First-principles data

Task: estimate the r2SCAN result for omeiite (OsAs2) (space group Pnnm).
Answer: volume 17.1 Å³ per atom
As measured, it has a volume of 16.82 Å³/atom (diffraction).

Q: What does r2SCAN give for Cu2 S3 Se1 Si1 Zn1 (space group Cm)?
A: The volume is 18.6 Å³ per atom.

Task: estimate the r2SCAN result for F6 Ir1 Pd1 (space group R-3).
Answer: volume 13.2 Å³ per atom

Task: estimate the r2SCAN result for Rb2Zn3S4 (space group Ibam).
Answer: volume 24.0 Å³ per atom

Q: What does r2SCAN+U give for Mg3MnO4 (space group I4/mmm)?
A: The volume is 9.8 Å³ per atom.

Task: estimate the r2SCAN+rVV10 result for Br5 K1 Pb2 (space group I4/mcm).
Answer: volume 30.8 Å³ per atom

Task: estimate the r2SCAN result for Bi1 Mg1 O3 (space group P2<sub>1</sub>/c).
Answer: volume 12.8 Å³ per atom

Task: estimate the r2SCAN result for wollastonite-type calcium metagermanate.
Answer: volume 14.5 Å³ per atom
When CaGeO3 (P-1) is measured, the volume is 14.31 Å³/atom (diffraction).

Task: estimate the r2SCAN result for Ca2 Mo1 O5 (space group C2).
Answer: volume 15.0 Å³ per atom

Q: What does r2SCAN give for Al6 O16 Sr4 W1 (space group I-43m)?
A: The volume is 16.0 Å³ per atom.
As measured, Al6 O16 Sr4 W1 (I-43m) has a volume of 15.48 Å³/atom (diffraction).

Task: estimate the r2SCAN result for bismuth zirconate (space group P2<sub>1</sub>).
Answer: volume 14.4 Å³ per atom

Q: What does r2SCAN give for silver titanate (space group C2/c)?
A: The volume is 13.3 Å³ per atom.
When it is measured, the volume is 13.18 Å³/atom (diffraction).

Task: estimate the r2SCAN result for B5 Ca3 La3 O15 (space group P6<sub>3</sub>mc).
Answer: volume 11.8 Å³ per atom
Measurements on B5 Ca3 La3 O15 (P63mc) find a volume of 11.81 Å³/atom (293 K, diffraction).

Task: estimate the r2SCAN+U result for spiroffite (Mn<sub>2</sub>Te<sub>3</sub>O<sub>8</sub>).
Answer: volume 15.9 Å³ per atom
In the lab, it shows a volume of 15.67 Å³/atom (diffraction).

Task: estimate the r2SCAN result for τ-manganese aluminum.
Answer: volume 13.9 Å³ per atom

Q: What does r2SCAN+U+rVV10 give for Br9 Rb3 Ti2 (space group Cmc2<sub>1</sub>)?
A: The volume is 31.6 Å³ per atom.